{"formula": "AlCuCo", "sg": "P3m1", "xc": "DFT (PBE)", "Drude plasma energy (along c) [eV]": 5.570, "resistivity times mean free path, ρλ (mean over directions) [10⁻¹⁶ Ω m²]": 10.97, "resistivity times mean free path, ρλ (in the basal plane) [10⁻¹⁶ Ω m²]": 11.19, "resistivity times mean free path, ρλ (along c) [10⁻¹⁶ Ω m²]": 10.56}
{"formula": "Au4CuAgSn6", "sg": "P3m1", "case": "+0.5% uniaxial strain along [0001]", "xc": "DFT (PBEsol)", "mean transverse strain [%]": -0.144}
{"formula": "Ni2Co4Hf3Si6", "sg": "F222", "xc": "DFT (PBE)", "remark": "doubtful: it includes the strain energy of another functional's geometry", "formation energy [eV/atom]": -0.70}
{"formula": "SbAlO3", "sg": "P4mm", "xc": "HSE06@PBE", "calculated band gap [eV]": 2.16}
{"formula": "ZnSrPF", "sg": "P4/nmm", "xc": "TPSS", "calculated smallest direct gap [eV]": 1.005}
{"formula": "GaCo3Mn3Ge", "sg": "P4mm", "xc": "DFT (PBEsol)", "volume [Å³/atom]": 11.5}
{"formula": "body-centered cubic gold", "xc": "DFT (PBE)", "volume [Å³/atom]": 18.0, "experiment": "Au (Fm-3m): volume 16.88 Å³/atom (293 K, diffraction)"}
{"formula": "AlB2As3", "sg": "P3m1", "case": "-0.8% biaxial strain in the (0001) plane", "xc": "r²SCAN+rVV10", "volume [Å³/atom]": 17.0}
{"formula": "titanium monosilicide (TiSi)", "sg": "Cmmm", "case": "-0.8% uniaxial strain along [001]", "xc": "DFT-LDA", "calculated band gap [eV]": 0.00, "experiment": "unstrained TiSi (Pnma): band gap 0 eV (metallic, no gap)"}
{"formula": "CoFeB2", "sg": "Pmn21", "case": "-1% biaxial strain in the (010) plane", "xc": "revPBE", "density of states within about 0.2 eV of the Fermi level [states/eV per atom]": 0.562, "spin polarisation near the Fermi level [%]": -64.12, "largest spin moment on one atom [μB]": 1.300, "energy relative to the unstrained cell [meV/atom]": 1.994, "mean in-plane stress, positive in tension [GPa]": -4.206}
{"formula": "2H-lead diiodide", "case": "-2.25% biaxial strain in the (0001) plane", "xc": "PET-OMat-S+D3(BJ) (machine-learned potential)", "volume [Å³/atom]": 40.8, "experiment": "unstrained PbI2 (P-3m1): volume 41.79 Å³/atom (diffraction)"}
{"formula": "Ni3Fe2", "sg": "R-3m", "case": "-0.75% biaxial strain in the (0001) plane", "xc": "EAM (force field)", "volume [Å³/atom]": 10.8}
{"formula": "GaIn2N3", "sg": "P-3m1", "case": "+2.25% biaxial strain in the (10-10) plane", "xc": "DFT-LDA", "energy relative to the unstrained cell [meV/atom]": 11.62, "mean in-plane stress, positive in tension [GPa]": 7.314}
{"formula": "GeTaCSn", "sg": "P3m1", "xc": "DFT (PBEsol)", "density [g/cm³]": 8.874, "mean distance to the nearest neighbour [Å]": 2.208, "lattice constant a [Å]": 3.313, "lattice constant c [Å]": 7.566, "mean distance from the Ta site to its first shell of neighbours [Å]": 2.021}
{"formula": "Cd2Zn2S3Se", "sg": "P3m1", "case": "+1% uniaxial strain along [0001]", "xc": "HSE06@PBE", "calculated smallest direct gap [eV]": 2.131}
{"formula": "Re3S4Cl", "sg": "P-1", "case": "-1.5% biaxial strain in the (001) plane", "xc": "PBE+D3(BJ)", "electron effective mass [m_e]": 2.71}